C10H7N3S2 (P21/m): theory against experiment

### Volume
| source | value | notes |
|---|---|---|
| r2SCAN+rVV10 | 11.28 Å³/atom | calculated |
| lab | 11.91 Å³/atom | diffraction |